Computed values

EAM (force field) predicts that L12 AlCu3 [Pm-3m] has a volume of 12.0 Å^3/atom.
PBE0 predicts that SiSn [P-6m2] (-1.6% biaxial strain in the (0001) plane) has a calculated bandgap energy of 1.34 eV.
r2SCAN gives tetragonal PtAl2 [I4/mmm] a density ρ of 9.212 g/cm³, an average distance from each atom to its closest neighbor of 2.584 Å, a cell parameter a of 3.381 Å, a cell length c of 7.855 Å and a mean bond length between the Pt site and its 12 nearest neighbours of 2.812 Å. Measurements on PtAl2 (Fm-3m) find a density of 7.963 g/cm³ (X-ray).
PBEsol gives 3C-SiC [F-43m] (+3% biaxial strain in the (110) plane) a volume of 10.9 Å^3/atom. Experimentally, unstrained SiC (F-43m) has a volume of 10.35 Å³/atom (diffraction).
r2SCAN gives D022 Al3Ta [I4/mmm] (pressurized to 6 GPa) (remark: doubtful) a bulk resistivity at room temperature of 19.4 uOhm cm. When Al3Ta (I4/mmm) at ambient pressure is measured, the resistivity is 141.9 μΩ cm.
PBEsol predicts that rhombohedral YRbTe2 [R-3m] (remark: without LO-TO splitting) has a highest-frequency Γ mode without LO–TO splitting of 180 cm^-1.
PET-OMAD-S (machine-learned potential) predicts that cubic Cd4Se3S [P-43m] has a formation energy of -0.58 eV atom⁻¹.
WC predicts that hcp Cd (pressurized to 3 GPa) has a D(E) averaged from about 0.2 eV below to about 0.2 eV above EF of 0.219 states/eV per atom and a mean magnitude of the group velocity on the Fermi surface of 14.19 10⁵ m/s.
LDA gives cubic perovskite CdCsF3 [Pm-3m] (+2% (001) biaxial strain, out-of-plane dimension fixed) an effective mass of electrons of 0.39 mₑ.
PET-OMAD-S (machine-learned potential) gives hexagonal Nb2MoZrN4 [P-6m2] an arithmetic mean of the Voigt and Reuss shear moduli of 148.8 GPa, a Hill-averaged Young's modulus of 380.7 GPa, an elastic tensor component C11 of 476.7 GPa, an elastic tensor component C12 of 191.5 GPa, an elastic tensor component C13 of 191.4 GPa and an elastic tensor component C33 of 487.6 GPa.
HSE06@PBE gives rhombohedral TaLaBa2O6 [R-3] a calculated bandgap energy of 5.43 eV.
PBEsol predicts that tetragonal TaZrGe2 [P4/mmm] has a volume of 18.5 Å^3/atom.
PBEsol predicts that B3 AlP has a cell parameter a of 5.476 Å, a density ρ of 2.344 g/cm³, an average distance from each atom to its closest neighbor of 2.371 Å, a minimum distance from P to its nearest neighbors of 2.371 Å and a d_max from P to its first coordination shell of 2.371 Å. In the lab, it shows a = 5.451 Å (cubic) and a density of 2.4 g/cm³ (cubic, 300 K).
LDA gives body-centered cubic Rb a volume of 67.2 Å^3/atom. Experiment gives Rb (Im-3m) a volume of 88.37 Å³/atom (77 K, diffraction).
BLYP predicts that tetragonal CuRuTa2 [I4/mmm] has a volume of 16.0 Å^3/atom.
LDA predicts that zinc-blende AlAs [F-43m] (-3% uniaxial strain along [111]) has a volume of 21.9 Å^3/atom. When unstrained AlAs (F-43m) is measured, the volume is 22.67 Å³/atom (diffraction).
PBEsol gives zinc-blende ZnSe (+2% (111) biaxial strain, out-of-plane dimension fixed) (remark: without LO-TO splitting) a highest-frequency Γ mode without LO–TO splitting of 200 cm^-1. As measured, unstrained ZnSe (zincblende, F-43m) has a highest zone-centre phonon of 207 cm⁻¹ (Raman scattering).
HSE06@PBE gives KI [Fm-3m] a calculated bandgap energy of 4.91 eV. In the lab, it shows a band gap of 6.0 eV (rocksalt).
r2SCAN predicts that L12 Ag3Mg [Pm-3m] (under biaxial strain of -0.8% in the (001) plane) has a ρλ perpendicular to the c-axis of 8.760 10⁻¹⁶ Ω m², a c-axis resistivity scaling figure of merit (ρ0λ) of 8.451 10⁻¹⁶ Ω m² and a ⟨σ∥⟩ (tension positive) of -0.620 GPa.
PBEsol predicts that LaAl6 [Pm-3m] has a volume of 31.2 Å^3/atom.
PBEsol gives Zn2STe [P-4m2] (+3% biaxial strain in the (001) plane, other dimensions held) a strain-induced change in total energy of 14.96 meV/atom and a ⟨σ∥⟩ (tension positive) of 3.626 GPa.
WC gives rhombohedral LuBSe3 [R-3c] (remark: doubtful) an effective mass of electrons of 0.57 mₑ.
r2SCAN predicts that B32 AlLi (under biaxial strain of -1% in the (001) plane) has a c-axis resistivity scaling figure of merit (ρ0λ) of 36.66 10⁻¹⁶ Ω m², a strain-induced change in total energy of 0.766 meV/atom and a ⟨σ∥⟩ (tension positive) of -0.813 GPa.
PBEsol gives wurtzite CdS [P63mc] (at 4.5 GPa) a ΔV/V of -6.129 %.